Computed values

crystal	symmetry	case	theory	remark	result	expt.
orthorhombic Mg₃La₃Cu₂AuZn₃	Imm2, #44	-	r2SCAN	-	formation energy -0.33 eV/atom	-
Co4Al3Ge	P4/mmm	-	AM05	-	magnetic moment 0.14 μB/atom	-
orthorhombic ordered Zn₀.₂₅Hg₀.₇₅Se	Amm2, #38	-	HISS	-	volume 28.6 Å³/atom	-
Mg2CdTeSe2	P21	-	PBEsol	-	static dielectric constant 8.6	-
Nb3Ga2	P4/mbm	-	AM05	-	density of states within about 0.2 eV of the Fermi level 0.418 states/eV per atom	-
rhombohedral ScTaC₂	R-3m, #166	-	PET-OMat-S (machine-learned potential)	-	shear modulus (Hill average) 171.9 GPa; Young's modulus (Hill average) 413.2 GPa; elastic constant C11 471.2 GPa; elastic constant C12 113.7 GPa; elastic constant C13 120.6 GPa; elastic constant C33 426.8 GPa	-
AgAuN4Te2	P-1	+1.5% uniaxial strain along [010]	r²SCAN+D3(BJ)-ATM+SOC	-	calculated smallest direct gap 0.924 eV	-
orthorhombic MgZnSiS₄	Imma, #74	-	r2SCAN	-	density 3.190 g/cm³; mean distance to the nearest neighbour 2.266 Å; lattice constant a 7.090 Å; lattice constant b 7.148 Å; lattice constant c 10.11 Å; mean distance from Mg to its 6 nearest neighbours 2.544 Å	-
trigonal AlSCl	P3m1, #156	+1.5% uniaxial strain along [1-100]	HSE06+D3	-	lowest optical phonon at the zone centre (negative if imaginary) 79.87 cm⁻¹	-
orthorhombic Cs₃Au₂Br	Immm, #71	-	MACE-MPA-0+D3(BJ) (machine-learned potential)	-	volume 45.7 Å³/atom	-
CaTiGa	P4/nmm	on the lattice of CaScGa	r2SCAN	-	resistivity times mean free path, ρλ (along c) 55.82 10⁻¹⁶ Ω m²	-
tetragonal Mg₂CuGaSe₄	I-42m, #121	-	evGW@r²SCAN	-	calculated band gap 2.30 eV	-
Sc4RuIr3	Im-3m	-	PET-OMAD-S (machine-learned potential)	-	transverse speed of sound in a polycrystal 2.651 km/s; elastic Debye temperature 348.9 K	-
Cs₃Bi₂Br₉ perovskite	-	-	DD-r²SCANH	-	calculated smallest direct gap 4.359 eV	optical gap = 2.6 eV (trigonal layered perovskite derivative, powder, UV-vis diffuse reflectance)
Mg3SnSe4	P4/mmm	-	PET-OMat-S (machine-learned potential)	-	formation energy -0.98 eV/atom	-
trigonal SiGe₄C	P3m1, #156	-	HSEsol	-	elastic constant C33 238.9 GPa; elastic constant C44 61.79 GPa; Poisson's ratio (Hill average) 0.235; Vickers hardness (empirical estimate) 9.654 GPa; longitudinal speed of sound in a polycrystal 6.067 km/s; transverse speed of sound in a polycrystal 3.573 km/s	-
trigonal HfPtS₄	P-3m1, #164	-2% biaxial strain in the (0001) plane	HSE06+D3	-	lowest optical phonon at the zone centre (negative if imaginary) 21.96 cm⁻¹	-
Ti3Si4C7	R3m	+2% biaxial strain in the (10-10) plane, other dimensions held	PBEsol	-	energy relative to the unstrained cell 13.12 meV/atom; mean in-plane stress, positive in tension 8.862 GPa	-
cubic TaRuAs	F-43m, #216	-	B3PW91	-	calculated smallest direct gap 2.131 eV	-
tetragonal HfTiN₂S	I4mm, #107	+1% biaxial strain in the (001) plane	LDA	-	volume 17.8 Å³/atom	-
Cs2KRbTe2	P-4m2	-	MACE-MPA-0 (machine-learned potential)	without LO-TO splitting	highest zone-center phonon 80 cm-1	-
tetragonal GdAu₂Si₂	I4/mmm, #139	-	HSE06	-	magnetic moment 1.42 μB/atom	-
tetragonal BeSiSb₂	I-42d, #122	-	LDA	-	lowest optical phonon at the zone centre (negative if imaginary) 77.50 cm⁻¹	-
hexagonal AlS	P6₃/mmc, #194	at 3 GPa	optPBE-vdW	-	lowest optical phonon at the zone centre (negative if imaginary) 40.25 cm⁻¹	-
tetragonal Mg₄GeSe₅	I4/m, #87	-	PBEsol	-	bulk modulus 65 GPa	-
monoclinic Pt₂AgAu	P2/m, #10	-1% biaxial strain in the (001) plane	PBEsol	-	density of states within about 0.2 eV of the Fermi level 0.460 states/eV per atom; mean Fermi velocity 6.703 10⁵ m/s; energy relative to the unstrained cell 3.522 meV/atom; mean in-plane stress, positive in tension -3.956 GPa	-
tetragonal BaAuIn₂Si	I4mm, #107	-	PET-OMat-S (machine-learned potential)	without LO-TO splitting	highest zone-center phonon 265 cm-1	-
elpasolite K₂LiInF₆	-	-	HSE06+BSE	-	binding energy of the lowest direct exciton 2.148 eV; energy of the lowest bright exciton 6.128 eV; refractive index at 589 nm with excitons 1.533	-
cubic Rh₂GaGe	Fm-3m, #225	-	PET-OMat-S (machine-learned potential)	-	elastic constant C11 145.4 GPa; elastic constant C12 186.1 GPa; elastic constant C44 46.05 GPa	-
monoclinic MnFe₂Pt₃	P2/m, #10	-	PBEsol	not the ground state	mean distance from the Pt site to its 12 nearest neighbours 2.685 Å	-
trigonal Fe₅Ge	P-3m1, #164	-	optPBE-vdW	-	magnetic moment 1.76 μB/atom	-
ZrGeO4	Cmmm	-	r2SCAN	-	volume 11.1 Å³/atom	ZrGeO4 (I41/a): volume = 10.41 Å³/atom (diffraction)